We ran PET-MAD-S 1.6 (machine-learned potential) on rhombohedral K2ClBr [R-3m] and found that its mean atomic volume is 33.5 Å3/atom.
Experimentally, SrCd (Pm-3m) has a volume of 32.07 Å³/atom (diffraction). When cubic SrCd [Pm-3m] is calculated with GGA-PBE, the mean atomic volume is 33.8 Å3/atom.